DFT results

r2SCAN+D4 gives wurtzite InP (space group P63mc) (-1% uniaxial strain along [0001]) (remark: without LO-TO splitting) a maximum zone-center phonon frequency (no LO-TO splitting) of 341 1/cm. As measured, unstrained InP (zincblende, F-43m) has a highest zone-centre phonon of 308.2 cm⁻¹ (4.2 K, quoted from earlier work).